SrGe3 (I4/mmm): calculated and measured properties

Debye temperature: calculated: r2SCAN 289 K | expt.: 287 K (polycrystal, calorimetric, normal-state heat capacity)
Lattice constant a: calculated: r2SCAN 7.714 Å | expt.: 7.78 Å; 7.787 Å (293 K, synchrotron powder XRD)
Band gap: calculated: r2SCAN 0.00 eV; r2SCAN+rVV10 0.00 eV | expt.: 0 eV (a metal, no gap)
Lattice constant c: calculated: r2SCAN 12.18 Å | expt.: 12.056 Å; 12.062 Å (293 K, synchrotron powder XRD)